Calculated properties

BiSb3Se4Te2 (Cm, #8)
functional: optB86b-vdW
conduction-band effective mass: 0.43 m0

LiLaCoCu (C2)
functional: optB88-vdW
density of states N(E) averaged over approximately EF ± 0.4 eV: 0.582 states/eV per atom

W2Nb2GeSi7 (P4mm, #99)
functional: optB86b-vdW
volume per atom: 14.4 Å³ per atom

FrCsAgInCl6 (F-43m, #216)
functional: r2SCAN
remark: doubtful
hole eff. mass (directional harmonic avg.): 0.728 m0

CdSn2ZnO4 (Pm, #6)
functional: MACE-MPA-0 (machine-learned potential)
compression modulus: 51 GPa

KTlO (R-3m, #166)
functional: LDA
volume per atom: 21.0 Å³ per atom
measured: KTlO (C2/m): volume = 23.41 Å³/atom (diffraction)

SrLaZn2Ga2 (P-3m1, #164)
functional: r2SCAN
density of states N(E) averaged over approximately EF ± 0.2 eV: 0.459 states/eV per atom
polarization-averaged intraband plasma energy: 3.496 eV
Drude ħω_p (ab-plane component): 3.487 eV
intraband plasma frequency ωp (E ∥ c): 3.514 eV
orientationally averaged ρλ figure of merit: 20.44 10⁻¹⁶ Ω m²
in-plane ρλ product: 21.29 10⁻¹⁶ Ω m²

Nd2PSb (P4/mmm), on the lattice of La2PSb
functional: LDA (VWN)
magnetization M: 1.53 μ_B/atom

ScCo2Pb (Fm-3m, #225)
functional: r2SCAN
magnetization M: 0.39 μ_B/atom

Cu3Ir4Si2 (P-3m1, #164)
functional: PBEsol
compression modulus: 267 GPa

L12 AgCu3
functional: optB88-vdW
remark: without LO-TO splitting
highest phonon wavenumber at q = 0 (without LO–TO splitting): 208 1/cm

Y3SeP2 (Immm)
functional: r2SCAN
density of states N(E) averaged over approximately EF ± 0.2 eV: 0.248 states/eV per atom
Hill-averaged shear modulus GH: 61.44 GPa
Hill-averaged Young's modulus: 149.7 GPa
Poisson's ratio (Hill): 0.218
vL (polycrystal): 5.923 km s⁻¹
isotropic aggregate VS: 3.555 km s⁻¹

SrWO4 (strontium tungstate) (P2/c, #13)
functional: LDA
total energy with respect to the I41/a structure: 22.82 meV per atom

MoSi2-type Ti2Pd, +1.5% biaxial strain in the (110) plane, other dimensions held
functional: HSE06
remark: without LO-TO splitting
highest phonon wavenumber at q = 0 (without LO–TO splitting): 311 1/cm

Nb4InSiC2 (P-6m2, #187)
functional: PBEsol
room-temperature resistivity: 25.5 μΩ-cm

Sr2Ir3Rh (R-3m, #166)
functional: HSE06
remark: doubtful: it includes the strain energy of another functional's geometry
formation enthalpy: -0.27 eV atom⁻¹

ZnS (P63mc), +3% biaxial strain in the (0001) plane, other dimensions held
functional: HSE06
computed lowest direct band-gap energy E_dir: 3.011 eV
measured: unstrained ZnS (β, zincblende, F-43m): band gap = 3.84 eV

Co3CuAl2 (P4mm, #99)
functional: MACE-MPA-0 (machine-learned potential)
stiffness matrix element C44: 122.5 GPa
Poisson's ratio (Hill): 0.303
vL (polycrystal): 5.974 km s⁻¹
isotropic aggregate VS: 3.173 km s⁻¹
elastic Debye temperature θD: 465.0 K

Sn2In2STe4 (P-3m1, #164)
functional: HSE06
density of states N(E) averaged over approximately EF ± 0.2 eV: 0.030 states/eV per atom

A15 V3Ir (Pm-3n)
functional: LDA
density of states N(E) averaged over approximately EF ± 0.2 eV: 0.668 states/eV per atom

GaAl2B2N5 (Cm), +5.4% shear strain between [001] and [010]
functional: r2SCAN
strain energy per atom: 13.14 meV per atom
shear stress τ: 8.812 GPa

Mg3MoW2Rh6 (Cmmm)
functional: r2SCAN
density of states N(E) averaged over approximately EF ± 0.4 eV: 0.568 states/eV per atom
ω_max(Γ) of the simulation cell: 337.7 1/cm
mixing energy relative to MgWRh2 and MgMoRh2 in the P4/mmm structure: -2.684 meV per atom

Cs5H3F2 (C2/m, #12), -2.4% biaxial strain in the (001) plane
functional: LDA
volume per atom: 25.3 Å³ per atom

V5Ni (Cmmm, #65)
functional: HISS
density of states N(E) averaged over approximately EF ± 0.2 eV: 0.747 states/eV per atom

HfZr2NbN4 (I4/mmm)
functional: HSE06
remark: doubtful: it includes the strain energy of another functional's geometry
formation enthalpy: -1.62 eV atom⁻¹

Mo3TiC2Ge2 (P3m1, #156)
functional: r2SCAN
remark: doubtful
density of states N(E) averaged over approximately EF ± 0.2 eV: 0.420 states/eV per atom

antiperovskite Co3InN
functional: PBEsol+DMFT
maximum long-time d-shell magnetic moment in the paramagnetic phase: 0.546 μ_B
largest equal-time local magnetic moment of any d shell: 1.495 μ_B
quasi-particle mass in units of the bare band mass: 2.134

Rb2TlTaSe4 (I-42m, #121)
functional: r2SCAN
static k value: 11.1

NbW4Mo (C2/m, #12), -3% uniaxial strain along [010]
functional: r2SCAN
a-axis length: 9.668 Å
lattice parameter b: 4.373 Å
cell length c: 5.561 Å
density ρ: 16.00 g/cm³
average distance from each atom to its closest neighbor: 2.705 Å
shortest center-to-vertex distance in the Nb coordination polyhedron: 2.721 Å

BaSrRu4P4 (Cmmm, #65)
functional: MACE-MPA-0 (machine-learned potential)
Hill-averaged shear modulus GH: 46.36 GPa
Hill-averaged Young's modulus: 120.5 GPa
ω_max(Γ) of the simulation cell: 385.3 1/cm
mixing energy relative to BaRu2P2 and SrRu2P2 in the I4/mmm structure: 10.77 meV per atom
Poisson's ratio (Hill): 0.299
vL (polycrystal): 5.017 km s⁻¹

Ti2PdCoZn2In2 (P-4m2, #115)
functional: PET-OMat-S (machine-learned potential)
stiffness matrix element C44: 42.69 GPa
Poisson's ratio (Hill): 0.391
vL (polycrystal): 4.413 km s⁻¹
isotropic aggregate VS: 1.866 km s⁻¹
elastic Debye temperature θD: 249.4 K

LiNi2Au9 (P-3m1, #164)
functional: HSE06
remark: doubtful: the average over energy may be far from the value at the Fermi level itself, and can even change the other way
density of states N(E) averaged over approximately EF ± 0.4 eV: 0.332 states/eV per atom